{"compound": "YAuSi", "space_group": "P-6m2", "system": "(11-20) surface, 4.3 Å film", "method": "r²SCAN+SOC", "density of states within about 0.2 eV of the Fermi level [states/eV per atom]": 0.832}
{"compound": "S4SnW", "space_group": "P-3m1", "system": "Se_{S} (site 3 of 4), 1 of 24 replaced", "method": "r²SCAN+rVV10", "substitution energy [eV]": 0.3}
{"compound": "CsIn3K", "space_group": "I4/mmm", "method": "PBEsol", "bulk modulus [GPa]": 19}
{"compound": "TaMo3S4Se4", "system": "N substituting for S (site 2 of 4) in a sheet, 1 in 12", "method": "vdW-DF-C09", "remark": "doubtful", "work function [eV]": 5.6}
{"compound": "Br6Cs2FeNa", "space_group": "I4/mmm", "system": "Rb_{Cs}, 1 of 6 replaced", "method": "r2SCAN", "remark": "not the ground state", "computed widest gap near the Fermi level [eV]": 1.183, "computed gap between filled and empty levels [eV]": 1.183}
{"compound": "Co8Cr", "space_group": "I4/mmm", "system": "Rh_{Co} (next to 11 Co and 1 Cr), 1 of 24 replaced", "method": "mBEEF", "density of states within about 0.4 eV of the Fermi level [states/eV per atom]": 0.774, "spin polarisation near the Fermi level [%]": -20.97, "net spin moment of the cell [μB]": 46.38, "largest spin moment on one atom [μB]": 2.264}
{"compound": "CoNbTa", "space_group": "Fmmm", "system": "Ir_{Co}, 1 of 12 replaced", "method": "r2SCAN", "density of states within about 0.4 eV of the Fermi level [states/eV per atom]": 0.899}
{"compound": "BrCuO2", "system": "(11-20) film, roughly 9 angstroms thick, using the ordered phase's crystallographic axes, outermost copper atoms replaced by nickel", "method": "r2SCAN", "remark": "doubtful", "work function [eV]": 6.0}
{"compound": "Cd2GaLiS2Se2", "space_group": "Fmm2", "method": "r2SCAN", "electron effective mass [m_e]": 0.20}
{"compound": "FrSnTe3", "space_group": "P-1", "system": "(001) surface, 7.1 Å film", "method": "r²SCAN+D3(BJ)-ATM", "ionization potential [eV]": 3.6}
{"compound": "GeNiTa2", "space_group": "P21/m", "method": "PBEsol", "bulk modulus [GPa]": 220}
{"compound": "Cs2UBr6", "space_group": "Fm-3m", "system": "neutral Cs vacancy, 36-atom cell, from the pure elements", "method": "PBEsol", "formation energy [eV]": 2.5}
{"compound": "T2-Ta5B2Si", "space_group": "I4/mcm", "system": "neutral B-on-Si antisite, 32-atom cell", "method": "rev-vdW-DF2", "density of states within about 0.4 eV of the Fermi level [states/eV per atom]": 0.402}
{"compound": "tellurium dioxide", "space_group": "Fdd2", "system": "(010) face, 10.6 Å thick film", "method": "HSEsol+SOC", "computed smallest direct gap [eV]": 4.698, "expt.": "bulk TeO2 (alpha-TeO2 (paratellurite), P41212): smallest direct gap 3.79 eV (powder, diffuse reflectance spectroscopy)"}
{"compound": "Cu4PdPt5", "space_group": "P4/mmm", "method": "MACE-MPA-0 (machine-learned potential)", "bulk modulus [GPa]": 178}
{"compound": "SrY3Zn4", "space_group": "P4/mmm", "system": "La substituting for Sr, 1 in 4", "method": "r2SCAN", "density of states within about 0.4 eV of the Fermi level [states/eV per atom]": 0.743}